At the r2SCAN meta-GGA level, Ti3Nb2N6 in P-3m1, No. 164 shows a theoretical density of 6.30 g cm⁻³, a signed distance to the hull of all other phases (positive above) of 124 meV/atom, an atomisation energy per atom of 6.54 eV atom⁻¹ and a N(EF) of 0.24 per eV per atom.

According to r2SCAN meta-GGA, VAsO4 in P21/m, No. 11 has a theoretical density of 3.34 g cm⁻³, a signed distance to the hull of all other phases (positive above) of 44 meV/atom and an atomisation energy per atom of 5.08 eV atom⁻¹.

According to r2SCAN meta-GGA, Ba3Ta5O15 (001) in P4/mbm, No. 127 has a specific surface energy of 1.19 J/m2.

According to DD-r2SCANH with spin-orbit coupling, Ag3SBr in Cmcm, No. 63 has a DD-r²SCANH Eg(min. direct) − Eg(fundamental) of 0.01 eV.

According to r2SCAN+rVV10, AcO in R3m has a theoretical density of 8.79 g cm⁻³, a signed distance to the hull of all other phases (positive above) of 27 meV/atom, an atomisation energy per atom of 6.37 eV atom⁻¹ and a N(EF) of 0.14 per eV per atom.

According to r2SCAN meta-GGA, Cu3MoAsSe3 in Imm2 has a theoretical density of 5.71 g cm⁻³ and an atomisation energy per atom of 3.78 eV atom⁻¹.

According to r2SCAN+U, Mo7Si15BAsO48 in P1, No. 1 (remark: the magnetic order is undecided) has a magnetic moment of 0.06 Bohr magnetons per atom.

According to r2SCAN meta-GGA, GdHf16V(CN2)9N18 in P3m1, No. 156 has a bulk modulus K of 168 GPa.

According to r2SCAN+rVV10, without spin-orbit coupling, over all directions, Ag2SnTe2S in Cmc21 has an average electron effective mass of 0.08 mₑ.

According to the study of a defect (r2SCAN+rVV10, against HSE06's band edges), interstitial H in B2SeS in Cm has a formation energy of the defect with the Fermi level at mid-gap, under growth conditions that favour it of 2.64 eV.

At the RPA, on RPBE's structures level, LiNiAl2 (110) in Fm-3m, No. 225 (sites: 2) shows a RPA adsorption energy of CO of -1.02 eV.

According to r2SCAN meta-GGA, Y7Co6Al5 in C2/m, No. 12 has a bulk modulus K of 83 GPa.

At the r2SCAN+rVV10 level, LaBi14TcO8Se16 in P4mm (remark: the magnetic order is undecided) shows a maximum local magnetic moment of 2.21 Bohr magnetons and a saturation magnetization of 0.05 T.

According to r2SCAN meta-GGA, Li2Zr3N4 in P-3m1, No. 164 has a mean atomic volume of 13.5 Å3/atom.

According to r2SCAN meta-GGA, stannite Cu2ZnSiS4 in I-42m has an elastic shear modulus of 39 GPa and an E of 101 GPa.

At the r2SCAN+rVV10 level, Cs12Ag5CuSnTa5Te20Se4 in F222, No. 22 shows a maximum local magnetic moment of 0.37 Bohr magnetons, a saturation magnetization of 0.00 T and a lowest energy among non-FM spin configurations, referenced to FM of -2 meV per magnetic atom.

At the HSE06 hybrid DFT level, Zn2GeO4 in R-3 shows a magnetic moment of 0.00 Bohr magnetons per atom.

At the r2SCAN+rVV10, against HSE06's band edges level, interstitial H in Zr2O2SeS in P4/nmm shows an ionization energy of the deepest defect level, measured from the nearer band edge of 0.14 eV, a donor level below the CBM of 0.14 eV, an acceptor transition level relative to the valence band maximum of 1.53 eV and a H⁺ interstitial formation energy at the valence band edge of 0.19 eV.

At the r2SCAN meta-GGA level, YbTi8O6 (103) in C2/m, No. 12 shows a work function of 3.49 eV.

At the r2SCAN meta-GGA level, BaMo2O5 in P2/m, No. 10 shows a ΔHf of -2.44 eV atom⁻¹.

In the lab, SrSiO3 (Pm-3m) shows a bulk modulus of 211 GPa (diamond-anvil cell P-V data). At the r2SCAN meta-GGA level, SrSiO3 in P-1, No. 2 shows a bulk modulus K of 88 GPa.

According to r2SCAN meta-GGA, Y2MgSiO6 in P21/c has a ΔHf of -3.46 eV atom⁻¹.

At the r2SCAN meta-GGA level, Ag2Nb7O19 (001) in C2, No. 5 (remark: may be polar) shows a specific surface energy of 0.87 J/m2.

At the r2SCAN+rVV10 level, Sr3MgCdAs2Se2 in R3m, No. 160 shows a theoretical density of 4.75 g cm⁻³, a signed distance to the hull of all other phases (positive above) of -2 meV/atom and an atomisation energy per atom of 3.88 eV atom⁻¹.